Calculated properties

- MgInGaO4 (R3m), -3% biaxial strain in the (0001) plane, other dimensions held: DFT-PBEsol energy relative to the unstrained cell 28.70 meV/atom, mean in-plane stress, positive in tension -13.40 GPa
- BeTe (F-43m), -1.2% biaxial strain in the (110) plane: HSE12s calculated band gap 2.5 eV [experiment: unstrained BeTe (zinc blende, F-43m): band gap 2.8 eV (300 K, indirect, optical reflection)]
- Zn2SiO4 (I-42m): DFT-r2SCAN mean electron effective mass 0.37 electron masses
- Mg3ZnO4 (P3m1), +2% uniaxial strain along [0001], other dimensions held: DFT-HSE06 calculated smallest direct gap 3.637 eV
- AuCu3-type YTl3: DFT-r2SCAN volume 26 Å³ per atom [experiment: volume 25.63 Å³/atom (diffraction)]
- ZrVBr6 (P-31m): r²SCAN+D3(BJ) lattice constant a 6.630 Å, lattice constant c 6.350 Å, density 4.271 g/cm³, mean distance to the nearest neighbour 2.615 Å, shortest distance from Zr to its first shell of neighbours 2.637 Å, longest distance from Zr to its first shell of neighbours 2.637 Å
- SrYNO (P4/mmm): AM05 hole mass (harmonic mean over directions) 0.283 m_e
- MgBi2F8 (C2/m): DFT-PBEsol hole mass (harmonic mean over directions) 1.929 m_e, shear modulus (Hill average) 27.77 GPa, Young's modulus (Hill average) 73.29 GPa, Poisson's ratio (Hill average) 0.320, longitudinal speed of sound in a polycrystal 4.077 km/s